First-principles data

At the PBEsol level, AgKO (#36) shows a volume of 24.5 A^3/atom. In the lab, AgKO (I-4m2) shows a volume of 22.34 Å³/atom (diffraction).

At the r2SCAN level, Ni4Co2B3 (#140) shows a K0 of 273 GPa.

According to r2SCAN, BaWON2 (Cmc21) has a net spin moment of 0.00 μB per atom.

According to r2SCAN, Sn2Ni2Ce (#129) has a net spin moment of 0.00 μB per atom.